BAs in P-6m2, no. 187 by rev-vdW-DF2 -> volume 18.5 Å³ per atom; vs measured: BAs (F-43m): volume 13.63 Å³/atom (diffraction)
antifluorite Na2O, under an applied pressure of 5 GPa by GGA-PBEsol -> volume 13.0 Å³ per atom; vs measured: Na2O (Fm-3m) at ambient pressure: volume 14.25 Å³/atom (diffraction)